Simulation summary

formula & space group & case & theory & remark & calculated VBM–CBM gap [eV] & experiment \\
\hline
h-BN & P63/mmc & -2% uniaxial strain along [11-20] & GW (G0W0 from PBE) & - & 5.15 & unstrained BN (hexagonal, P63/mmc): band gap = 6.0 eV \\
SnZnO2 & P4mm & at 0.5 GPa & PBE+D3(BJ) & - & 1.35 & - \\
CuC$_{2}$N$_{2}$S$_{2}$ & P$\bar{1}$ & (010) biaxial strain, ε = +2% & DFT-LDA & - & 0.00 & CuC2N2S2 (P-1): optical gap = 1.3 eV (give or take 0.1, at an unstated temperature, by diffuse reflectance, on a powder) \\
PbZnTe$_{2}$ & P$\bar{6}$m2 & - & rev-vdW-DF2 & - & 0.41 & - \\
BaHg$_{2}$As$_{2}$ & I4/mmm & uniaxially strained by +2.4% along [110] & WC & - & 0.00 & - \\
Ta$_{2}$NS & Amm2 & uniaxially strained by -2.4% along [010] & GGA-PBE & - & 0.00 & - \\
beta-tridymite SiO2 & P63/mmc & at 4 GPa & HSE06@PBE & - & 7.26 & SiO2 (quartz, P3121) at ambient pressure: band gap = 9.0 eV (approximate) \\
HfMoN$_{2}$ & P$\bar{6}$m2 & shear strain of +0.75% between the [11$\bar{2}$0] and [0001] directions & DFT-LDA & - & 0.00 & - \\
Al$_{3}$As$_{2}$Sb & I$\bar{4}$m2 & - & HSE & - & 1.87 & - \\
Sn$_{2}$CSi & P$\bar{4}$m2 & - & LAK & - & 0.00 & - \\
Pb$_{2}$SnHfS$_{6}$ & Amm2 & - & HSEsol & doubtful: the step to a band edge, which was taken from another method's bands, may not hold here & 0.00 & - \\
TaPtS$_{3}$Se & - & 2D form, strained -2% along both in-plane axes & r²SCAN & - & 0.00 & - \\
Hf$_{2}$ZrSnO$_{8}$ & Pm & - & HSE & - & 4.68 & - \\
WMoSe2Te2 & P-6m2 & - & optB88-vdW & doubtful: the gap is so narrow that the bands may be crossed or inverted & 0.04 & - \\
TiTaSiGe & Pmm2 & uniaxially strained by -1% along [010] & DFT-LDA & - & 0.00 & - \\
gamma-TiCu & P4/nmm & - & AM05 & - & 0.00 & - \\
ordered Hg$_{0.5}$Zn$_{0.5}$S & R3m & (0001) biaxial strain, ε = +1% & GGA-PBE & - & 0.35 & - \\
Ni4GeSi3 & Pm & +2.4% biaxial strain in the (010) plane & GGA-PBE & - & 0.00 & - \\
ordered Mg$_{0.5}$Zn$_{0.5}$SnO$_{3}$ & R3 & (11$\bar{2}$0) biaxial strain, ε = +2% & HSE06@PBE & - & 3.37 & - \\
AlB2-type TaB2 & P6/mmm & - & r2SCAN+rVV10 & - & 0.00 & band gap = 0 eV (metallic, no gap) \\
ordered Cd$_{0.5}$Zn$_{0.5}$Te & P3m1 & - & WC & - & 0.68 & - \\
NiAl5 & C2/m & +4.5% biaxial strain in the (001) plane & r²SCAN & - & 0.00 & - \\
Cd5ZnP2BiAs & Amm2 & - & GGA-PBE & - & 0.00 & - \\
In$_{4}$AlGaSe$_{3}$S$_{3}$ & Cm & at 1.5 GPa & r²SCAN & - & 1.09 & - \\